Mg2H7B (C2) by hybrid DFT (HSE06) -> computed band gap 4.49 eV
Ru2MnV (Fm-3m) by DFT (r2SCAN) -> computed band gap 0.00 eV
demicheleite-(Br) (bismuth sulfide bromide) by hybrid DFT (HSE06) -> computed band gap 2.67 eV; vs lab value: band gap 1.95 eV (experimental value quoted from Springer Materials)
FeNi2LiO4 (P2/m) by hybrid DFT (HSE06) -> computed band gap 2.78 eV
Be4RbAs3 (P4/mmm) by hybrid DFT (HSE06) -> computed band gap 1.05 eV
CaLi2C (R-3m) by hybrid DFT (HSE06) -> computed band gap 0.00 eV
Cr2TlF7 (Imma) by r²SCAN+U -> computed band gap 1.71 eV
AgAu(CN)4 (P2/c) by DFT (r2SCAN) -> computed band gap 2.91 eV
Au2HgO4 (I4_1/a) by hybrid DFT (HSE06) -> computed band gap 2.15 eV
strontium hafnate (R-3c) by DD-r²SCANH with spin-orbit coupling -> computed band gap 6.80 eV; vs lab value: SrHfO3 (cubic perovskite, Pm-3m): band gap 6.1 eV
cadmium silicon phosphide chalcopyrite by hybrid DFT (HSE06) -> computed band gap 2.00 eV; vs lab value: band gap 2.2 eV
Bi2LaO4Cl (P4/mmm) by HSE06+D3 -> computed band gap 2.15 eV; vs lab value: Bi2LaO4Cl (P21/c): band gap 2.79 eV (powder, optical absorption edge)
molybdomenite (lead selenite) by r²SCAN+rVV10 -> computed band gap 3.47 eV; vs lab value: band gap 3.17 eV
Cs4SrO6 (P-6m2) by hybrid DFT (HSE06) -> computed band gap 1.98 eV
Zr6La6CaF44 (R3) by PBE0 -> computed band gap 9.40 eV
AlKCsF5 (Pmmm) by hybrid DFT (HSE06) -> computed band gap 8.16 eV
Pt2Si (I4/mmm) by DFT (PBE) -> computed band gap 0.00 eV
Be3HCl5 (Cc) by hybrid DFT (HSE06) -> computed band gap 6.80 eV
Ba3GeCl2 (Immm), spin-paired calculation by HSEsol -> computed band gap 0.00 eV
CaTl4O3 (R3m) by hybrid DFT (HSE06) -> computed band gap 1.44 eV
AlLuSrO4 (I4mm) by hybrid DFT (HSE06) -> computed band gap 5.49 eV
Sr2Sb2O2Se3 (C2/c) by DD-r²SCANH with spin-orbit coupling -> computed band gap 2.32 eV; vs lab value: Sr2Sb2O2Se3 (P21/c): optical gap 1.72 eV (at an unstated temperature, by diffuse reflectance, on a powder)
Al5In3Be4S16 (P1) by DD-RSH-CAM with spin-orbit coupling -> computed band gap 4.29 eV
ThTeSe2 (P2_1/m) by hybrid DFT (HSE06) -> computed band gap 1.38 eV
PdK2ClF3 (P1) by DFT (r2SCAN) -> computed band gap 2.06 eV
Cu3LiSeS (P2_1/m) by DFT (r2SCAN) -> computed band gap 0.51 eV
Cu2BaTe2 (I4/mmm) by DFT (r2SCAN) -> computed band gap 0.41 eV
GaZnAsTe (Pmm2) by hybrid DFT (HSE06) -> computed band gap 1.43 eV
alpha-PbO (P4/nmm) by DD-RSH-CAM with spin-orbit coupling -> computed band gap 1.99 eV; vs lab value: band gap 1.9 eV (litharge (α, tetragonal))
Cr5O8 (C2/m) by DFT (r2SCAN) -> computed band gap 0.00 eV
Ba2Pa2O7 (I4/mmm) by hybrid DFT (HSE06) -> computed band gap 5.12 eV
Tl3SbO3 (P31m) by hybrid DFT (HSE06) -> computed band gap 2.29 eV